formula; symmetry; case; functional; result; lab value
NiAs₂O₆; #162; -1% biaxial strain in the (0001) plane; PBE; "lattice constant a 4.806 Å; lattice constant c 4.514 Å; density 5.599 g/cm³; mean distance to the nearest neighbour 1.887 Å; shortest distance from O to its first shell of neighbours 1.858 Å; longest distance from O to its first shell of neighbours 1.858 Å"; unstrained NiAs2O6 (P-31m): a = 4.758, c = 4.435 Å (neutron powder diffraction)
CdCl2-type NiI₂; -; -; LDA; calculated band gap 0.0 eV; band gap 1.58 eV (7 K, photocurrent spectroscopy)